DFT results

trigonal Al2BN3 in P3m1, no. 156, external pressure of 8 GPa by PET-OMat-S (machine-learned potential) => volume per atom 8.8 Å^3/atom
Ni in Fm-3m by PBE => volume per atom 10.9 Å^3/atom [measured: volume = 10.94 Å³/atom (293 K, diffraction)]
Ti3VO8 in Cm by MACE-MPA-0 (machine-learned potential) => volume per atom 12.2 Å^3/atom
CaLa2TiO6 in P21/c, +1.5% uniaxial strain along [010] by PBEsol => volume per atom 13.4 Å^3/atom
Al2CuSn in P4mm by PET-MAD-S 1.6 (machine-learned potential) => volume per atom 17.2 Å^3/atom
trigonal ScTlMo2O8 in P-3m1, no. 164, under uniaxial strain of +2.4% in the [0001] direction by PET-OMat-S (machine-learned potential) => volume per atom 19.4 Å^3/atom
ZnTe, under biaxial strain of -1% in the (001) plane by PET-OMat-S (machine-learned potential) => volume per atom 29.3 Å^3/atom [measured: unstrained ZnTe (F-43m): volume = 28.22 Å³/atom (diffraction)]
VReSe4 in P-6m2 by rev-vdW-DF2 => volume per atom 19.8 Å^3/atom
tetragonal Ga2AlP3 in I-4m2, no. 119, under uniaxial strain of +0.5% in the [100] direction by MACE-MPA-0 (machine-learned potential) => volume per atom 20.9 Å^3/atom
trigonal ordered Si0.5Ge0.25Sn0.25 in P3m1, no. 156 by PET-OMAD-S (machine-learned potential) => volume per atom 24.0 Å^3/atom
tetragonal LaOF by PBE => volume per atom 16.3 Å^3/atom [measured: volume = 16.32 Å³/atom (diffraction)]
monoclinic KP2BiSe6 in P2_1, no. 4 by PET-OMat-S (machine-learned potential) => volume per atom 29.2 Å^3/atom [measured: volume = 27.13 Å³/atom (diffraction)]
monoclinic ordered Sn0.25Ge0.75O2 in C2, no. 5 by PBEsol => volume per atom 15.2 Å^3/atom
Hf2V in P-3m1, +1% biaxial strain in the (0001) plane by PBE => volume per atom 19.9 Å^3/atom
orthorhombic ordered Sn0.25Ge0.25Si0.5O2 in Pmmm, no. 47 by PBEsol => volume per atom 9.4 Å^3/atom
P3-type NaVS2 by PBEsol => volume per atom 17.7 Å^3/atom [measured: volume = 16.98 Å³/atom (diffraction)]
tetragonal RhCuAl4 in I422, no. 97 by LDA => volume per atom 14.6 Å^3/atom
hexagonal ZnGeN2 in P-6m2, no. 187 by vdW-DF-cx => volume per atom 12.8 Å^3/atom [measured: ZnGeN2 (Pna21): volume = 11.40 Å³/atom (diffraction)]
tetragonal HfTaC2 in P4/mmm, no. 123, external pressure of 10 GPa by PET-OMAD-S (machine-learned potential) => volume per atom 11.1 Å^3/atom
4H-SnSe2 in P6_3mc, no. 186, under biaxial strain of -3% in the (0001) plane by PBE+D3(BJ) => volume per atom 24.7 Å^3/atom [measured: unstrained SnSe2 (P-3m1): volume = 25.64 Å³/atom (diffraction)]
rhombohedral Nb4ZrN5 in R-3m, no. 166 by PET-OMat-S (machine-learned potential) => volume per atom 11.3 Å^3/atom
GeO2 in C2221 by PBE => volume per atom 16.8 Å^3/atom [measured: GeO2 (P42/mnm): volume = 9.23 Å³/atom (diffraction)]
monoclinic HfZr2SiO8 in C2/m, no. 12 by PET-OMat-S+D3(BJ) (machine-learned potential) => volume per atom 11.4 Å^3/atom
orthorhombic NbSi in Cmmm, no. 65 by PBE => volume per atom 16.0 Å^3/atom